When c-BAs (-0.8% biaxial strain parallel to (001)) is calculated with GFN1-xTB (tight binding) (remark: without LO-TO splitting), the highest-frequency Γ mode without LO–TO splitting is 714 cm^-1. Experimentally, unstrained BAs (zinc blende, F-43m) has a highest zone-centre phonon of 698 cm⁻¹ (single crystal, 294 K, Raman spectroscopy).
When HgZn2SeTe2 [P3m1] (+1.5% biaxial strain in the (10-10) plane) is calculated with Stillinger-Weber (force field) (remark: without LO-TO splitting), the highest-frequency Γ mode without LO–TO splitting is 289 cm^-1.
We ran PBE+D3(BJ) on 6H-CdI₂ [P-3m1] (remark: without LO-TO splitting) and found that its highest-frequency Γ mode without LO–TO splitting is 146 cm^-1.
When C2 Ta1 W1 [P4/mmm] (biaxially strained by +1.5% in the (001) plane, cell otherwise fixed) is calculated with PET-OMAD-S (machine-learned potential) (remark: without LO-TO splitting), the highest-frequency Γ mode without LO–TO splitting is 615 cm^-1.
We ran MACE-MPA-0 (machine-learned potential) on ordered ZnSn₀.₅Si₀.₅O₃ [R3] (remark: without LO-TO splitting) and found that its highest-frequency Γ mode without LO–TO splitting is 735 cm^-1.
When Mn2 Sn1 V1 [Ama2] is calculated with MACE-MPA-0 (machine-learned potential) (remark: without LO-TO splitting), the highest-frequency Γ mode without LO–TO splitting is 215 cm^-1.
When anatase TiO₂ [I4₁/amd] (+1.2% strain applied along the [001] axis) is calculated with Buckingham (force field) (remark: without LO-TO splitting), the highest-frequency Γ mode without LO–TO splitting is 829 cm^-1. Experiment gives unstrained TiO2 (anatase, I41/amd) a highest zone-centre phonon of 639 cm⁻¹ (powder, Raman).
When a sheet of Hf1 S2 (in-plane strain: +1.5%, biaxial) is calculated with SevenNet-0 (machine-learned potential) (remark: without LO-TO splitting), the highest-frequency Γ mode without LO–TO splitting is 315 cm^-1.
We ran DFT (r2SCAN) on B1 F4 In1 S1 [F-43m] (remark: without LO-TO splitting) and found that its highest-frequency Γ mode without LO–TO splitting is 1041 cm^-1.
When Ga1 N6 Sc5 [P4/mmm] (cell parameters taken from Sc₅InN₆) is calculated with DFT-PBEsol (remark: without LO-TO splitting), the highest-frequency Γ mode without LO–TO splitting is 633 cm^-1.
When Sn3S2Se [I4/mmm] is calculated with PET-OMat-S (machine-learned potential) (remark: without LO-TO splitting), the highest-frequency Γ mode without LO–TO splitting is 161 cm^-1.
We ran PBE+D3 on Cd1 N2 Si1 [R3m] (remark: without LO-TO splitting) and found that its highest-frequency Γ mode without LO–TO splitting is 1063 cm^-1.
We ran non-SCC DFTB (tight binding) on w-BN [P6₃mc] (-2% biaxial strain parallel to (10-10)) (remark: without LO-TO splitting) and found that its highest-frequency Γ mode without LO–TO splitting is 1010 cm^-1. Measurements on unstrained BN (hexagonal, AA' stacking, P63/mmc) find a highest zone-centre phonon of 1367 cm⁻¹ (infrared spectroscopy).
We ran DFT-PBE on Na5LiS6 [Amm2] (at 1 GPa) (remark: without LO-TO splitting) and found that its highest-frequency Γ mode without LO–TO splitting is 457 cm^-1.
When Zr3TiSiAl3 [Pm] is calculated with PET-OMat-S (machine-learned potential) (remark: without LO-TO splitting), the highest-frequency Γ mode without LO–TO splitting is 331 cm^-1.
When CuMg [Pm-3m] is calculated with DFT-PBEsol (remark: without LO-TO splitting), the highest-frequency Γ mode without LO–TO splitting is 244 cm^-1.
We ran DFT-PBE on rhombohedral KNbO₃ (+1.6% biaxial strain parallel to (0001)) (remark: without LO-TO splitting) and found that its highest-frequency Γ mode without LO–TO splitting is 586 cm^-1. As measured, unstrained KNbO3 (R3m) has a highest zone-centre phonon of 600 cm⁻¹ (A1(TO) frequency).
When ordered Hf₀.₅Ti₀.₅O₂ [I-4m2] (+2% strain applied along the [001] axis) is calculated with PET-OMAD-S (machine-learned potential) (remark: without LO-TO splitting), the highest-frequency Γ mode without LO–TO splitting is 680 cm^-1.
We ran DFT (LDA) on zinc-blende CdTe (remark: without LO-TO splitting) and found that its highest-frequency Γ mode without LO–TO splitting is 155 cm^-1. In experiments on it, the highest zone-centre phonon is 141 cm⁻¹ (Raman scattering).
When Co2 Fe3 Pd1 [P4/mmm] is calculated with PET-OMat-S (machine-learned potential) (remark: without LO-TO splitting), the highest-frequency Γ mode without LO–TO splitting is 260 cm^-1.
When Ca2ZrTiO6 [I4/m] is calculated with rigid-ion Morse (force field) (remark: without LO-TO splitting), the highest-frequency Γ mode without LO–TO splitting is 934 cm^-1.
When Ba1 O6 Pb1 Ti2 [Amm2] is calculated with MACE-MPA-0+D3(BJ) (machine-learned potential) (remark: without LO-TO splitting), the highest-frequency Γ mode without LO–TO splitting is 682 cm^-1.
We ran CHGNet 0.3.0 (machine-learned potential) on rock-salt NaF (remark: without LO-TO splitting) and found that its highest-frequency Γ mode without LO–TO splitting is 222 cm^-1. Experiment gives it a highest zone-centre phonon of 250.5 cm⁻¹.
When Al2 Bi1 O6 Sc1 [I-42m] is calculated with MACE-MPA-0 (machine-learned potential) (remark: without LO-TO splitting), the highest-frequency Γ mode without LO–TO splitting is 751 cm^-1.